Crystal; Space group; Case; experimental value; Theory; Remark; Result
Al3Sb2As; Cmcm; -; -; r2SCAN; -; longest As bond length in the first coordination shell 2.767 Å
BeMn4Se3Te2; Imm2; -; -; r2SCAN; not the ground state; total magnetic moment per atom 2.00 μ_B/atom
Si2H6O2S; Cmcm; -; -; HSE06+D3; -; "calculated minimum direct energy gap 4.763 eV; directional harmonic mean hole mass ⟨1/m_h*⟩⁻¹ 1.955 m_e"
NaLiZnS2; P3m1; -; NaLiZnS2 (alloy, P-3m1): band gap = 3.41 eV (UV-Vis transmission); HSE12; -; calculated E_gap 3.40 eV
NaAlO2; P6_3/mmc; -; -; MS2; -; CBM effective mass 0.36 m_e
GaSbSe; Cm; under 4 GPa; -; r²SCAN+rVV10; -; "longest Se bond length in the first coordination shell 2.452 Å; relative volume change -11.00 %"
BaSrRhPb; R3m; -; -; PET-OMat-S (machine-learned potential); -; "second-order elastic constant C44 16.06 GPa; ν (Hill average) 0.372"
MnP-type NiSi; Pnma; +6.75% shear deformation between [001] and [010]; -; PBEsol; -; "mean density of states in a window of roughly ±0.2 eV centred on E_F 0.288 states/eV per atom; strain energy 19.41 meV/atom; σ_shear 7.509 GPa"
In4AlN4As; I-4m2; -; -; MACE-MPA-0 (machine-learned potential); -; "G_H 13.56 GPa; VRH Young's modulus 38.94 GPa; second-order elastic constant C11 145.6 GPa; second-order elastic constant C12 55.80 GPa; second-order elastic constant C13 95.99 GPa; second-order elastic constant C33 134.1 GPa"
LaCoO3; Imma; -; LaCoO3 (R-3c): density = 7280 kg/m³ (298 K, from lattice constants); r2SCAN; -; "density 7.174 g/cc; mean NN distance 2.036 Å; cell length a 5.370 Å; unit-cell edge length b 7.741 Å; cell parameter along the c axis 5.476 Å; mean Co-site bond distance (CN = 6) 1.945 Å"
ordered MgS0.5Se0.25Te0.25; P3m1; -; -; GW (G₀W₀@PBE); -; calculated E_gap 2.79 eV
Cu3Pd3In2SnSb; Pm; -; -; r2SCAN; -; calculated E_gap 0.00 eV
LiSeAsS; Cm; biaxially strained by +1% in the (100) plane; -; PBEsol; -; "onset energy of strong light absorption (abs. coeff. 10/μm) 0.621 eV; reflectance at 589 nm 50.94 %; refractive index at 589 nm 2.523; k (589 nm) 2.856; refractive index at 193 nm 2.064; k (193 nm) 1.782"
TiRu2MoN4; P-3m1; -; -; r2SCAN; -; volume per atom 10.0 Å³/atom
Ni7Cu2; P-31m; under 8 GPa; -; MEAM (force field); -; volume per atom 10.7 Å³/atom
Li2PbGeS3Se; Cc; -; -; r2SCAN; -; CBM effective mass 0.39 m_e
Hf3VNi4; P4/mmm; -; -; MACE-MPA-0 (machine-learned potential); -; volume per atom 15.1 Å³/atom
TiZnAu; I4mm; -; -; PBEsol; -; volume per atom 15.7 Å³/atom
Mo6Pt7; R-3m; lattice fixed to that of Ta6Pt7; -; HISS; -; mean density of states in a window of roughly ±0.4 eV centred on E_F 0.580 states/eV per atom
Cs3InF6; I4/mmm; -; -; HSE06+BSE; -; "ground-state direct-exciton binding energy 1.829 eV; optical gap (lowest bright exciton) 5.781 eV; onset energy of strong light absorption (abs. coeff. 10/μm) 5.621 eV; reflectance at 589 nm 4.736 %; refractive index at 589 nm 1.556"
ordered ScSn0.75Ge0.25; Pmm2; ε_[001] = -1%, uniaxial; -; r2SCAN; -; "longest Sn bond length in the first coordination shell 3.224 Å; average Poisson strain 0.161 %"
La2NiCu; P4/mmm; -; -; PBEsol; -; "mean density of states in a window of roughly ±0.2 eV centred on E_F 1.110 states/eV per atom; average Fermi velocity 3.573 10⁵ m/s; E − E(P21/m) 73.53 meV/atom"
stannite Cu2ZnSnSe4; -; -; Cu2ZnSnSe4 (I-4): formation enthalpy = -391.91 kJ/mol, or -0.50773 eV/atom (298 K, calorimetry from elements); PET-OMat-S (machine-learned potential); -; ΔE_f -0.39 eV/atom
elpasolite Cs2AgBiCl6; -; biaxially strained by -0.75% in the (001) plane; unstrained Cs2AgBiCl6 (elpasolite (double perovskite), Fm-3m): band gap = 2.77 eV (powder, indirect); GW (G₀W₀@r²SCAN); -; calculated E_gap 3.45 eV